olivine-type calcium thiosilicate
functional: r2SCAN
net magnetic moment: 0.00 μB/atom

orthorhombic Ba<sub>2</sub>KAs<sub>5</sub> (Cmc2<sub>1</sub>, no. 36)
functional: HSE06
calculated least direct gap: 1.16 eV
calculated band gap with spin-orbit coupling: 0.73 eV

orthorhombic AlGa<sub>3</sub>Zr<sub>3</sub>(151) surface (Cmcm, no. 63)
functional: r2SCAN
surface energy: 1.56 J/m2

Li2ZnSnS4 (Pc)
functional: HSE06
net magnetic moment: 0.00 μB/atom

orthorhombic NiZr<sub>3</sub> (Cmcm, no. 63)
functional: r2SCAN
net magnetic moment: 0.00 μB/atom

monoclinic PbNaRbO<sub>3</sub> (C2/c, no. 15)
functional: r2SCAN
elongation of the equilibrium shape: 1.14
flatness of the equilibrium shape: 1.44
share of the equilibrium shape on its main form of face: 38 %
mean surface energy of the equilibrium shape: 0.53 J/m²
formation energy of a 5 nm particle: -1.317 eV per atom
sphericity of the equilibrium shape: 0.913

tetragonal W<sub>2</sub>CuYBa<sub>4</sub>O<sub>12</sub> (P4/mmm, no. 123)
functional: r2SCAN
net magnetic moment: 0.00 μB/atom

tetragonal ZnSr<sub>3</sub> (P4/mmm, no. 123)
functional: r²SCAN+rVV10
bulk modulus: 18 GPa

trigonal Bi<sub>4</sub>GeSe<sub>7</sub> (P-3m1, no. 164)
functional: G0W0 with spin-orbit coupling
calculated band gap: 0.33 eV

rhombohedral PtBa (R-3m, no. 166)
functional: r²SCAN+rVV10
volume: 37.2 Å³/atom
experimental value: PtBa (P63/mmc): volume = 30.01 Å³/atom (293 K, diffraction)

BaSr4O5 (C2/m)
functional: DD-r²SCANH with spin-orbit coupling
excess of the least direct gap over the band gap by DD-r2SCANH: 0.04 eV

monoclinic NiTlS (P2<sub>1</sub>/c, no. 14)
functional: r2SCAN
net magnetic moment: 0.00 μB/atom

zincblende common salt
functional: HSE06
calculated least direct gap: 6.25 eV
experimental value: NaCl (Fm-3m): band gap = 8.97 eV

Bi3SbSe6 (R3m)
functional: HSE06+D3
net magnetic moment: 0.00 μB/atom

ZrTc2 (P63/mmc), (11-22) surface
functional: PBEsol
surface energy: 2.79 J/m2

hexagonal SrGa<sub>2</sub> (strontium digallide) (P6/mmm, no. 191)
functional: r²SCAN+rVV10
density: 4.97 g/cm³
cohesive energy: 3.27 eV/atom
states at Fermi level: 0.387 per eV per atom

monoclinic Mn<sub>4</sub>SrO<sub>8</sub> (P2<sub>1</sub>/c, no. 14)
functional: r2SCAN
volume: 11.6 Å³/atom

tetragonal Sr<sub>8</sub>As<sub>5</sub>I (I-4, no. 82)
functional: r²SCAN+rVV10
density: 4.62 g/cm³
energy above competing phases: -9 meV/atom
cohesive energy: 3.77 eV/atom

hexagonal CdHf<sub>4</sub>C<sub>3</sub> (P6<sub>3</sub>/mmc, no. 194)
functional: r2SCAN
density: 11.90 g/cm³
energy above competing phases: -1 meV/atom
cohesive energy: 7.10 eV/atom
states at Fermi level: 0.20 per eV per atom

Ba2TmGaSe5 (Cmc21), interstitial Cu
functional: r2SCAN
remark: 4f moments left out
binding energy of one added Cu atom: -1.21 eV
volume that one added Cu atom takes up: 13.9 Å³
change of the cell's net moment with one Cu atom added: 0.00 μB

orthorhombic Rb<sub>2</sub>BiI<sub>5</sub>O<sub>15</sub> (Aem2, no. 39)
functional: r²SCANh
calculated least direct gap: 4.27 eV
calculated band gap with spin-orbit coupling: 3.91 eV
density: 5.20 g/cm³
energy above competing phases: -3 meV/atom

monoclinic Cu<sub>3</sub>O<sub>2</sub>F<sub>2</sub> (P2<sub>1</sub>/c, no. 14)
functional: r2SCAN
bulk modulus: 95 GPa

KBiGeTe3 (P3m1)
functional: HSE06
calculated least direct gap: 1.67 eV
calculated band gap with spin-orbit coupling: 0.54 eV

rocksalt scandium monosulphide
functional: PBEsol
volume: 17.0 Å³/atom
experimental value: volume = 17.23 Å³/atom (diffraction)

trigonal K<sub>3</sub>BrCl<sub>2</sub> (P-3m1, no. 164)
functional: an optimally tuned hybrid with spin-orbit coupling
calculated band gap: 8.11 eV

L12 scandium trialuminide (Pm-3m, no. 221)
functional: r2SCAN
shear modulus: 80 GPa
Young's modulus: 186 GPa
experimental value: shear modulus = 68 GPa, Young's modulus = 166 GPa (L1_2, 298 K)

GaAlN2 (P3m1)
functional: r2SCAN
formation energy: -1.13 eV/atom

tetragonal AlNi<sub>6</sub>Mn (P4/mmm, no. 123)
functional: r2SCAN
largest atomic moment: 3.51 μB
magnetisation: 0.84 T
size of the spin polarisation at Fermi level: 25 %
lead of parallel spins over the best other order: 40 meV per magnetic atom
experimental value: AlNi6Mn (alloy, Pm-3m): saturation moment per atom = 0.4662 μB (vibrating sample magnetometer down to 4.2 K)

orthorhombic Sc<sub>5</sub>SbSe<sub>4</sub> (Immm, no. 71)
functional: r2SCAN
formation energy: -1.66 eV/atom

Al3TiN4 (Pm-3m)
functional: PBEsol
net magnetic moment: 0.00 μB/atom

trigonal WTi<sub>2</sub>(0001) surface (P-3m1, no. 164)
functional: r2SCAN
work function: 3.42 eV

HgIn2S4 (Fd-3m)
functional: r²SCAN+rVV10
calculated band gap: 0.98 eV
experimental value: band gap = 2.0 eV (spinel)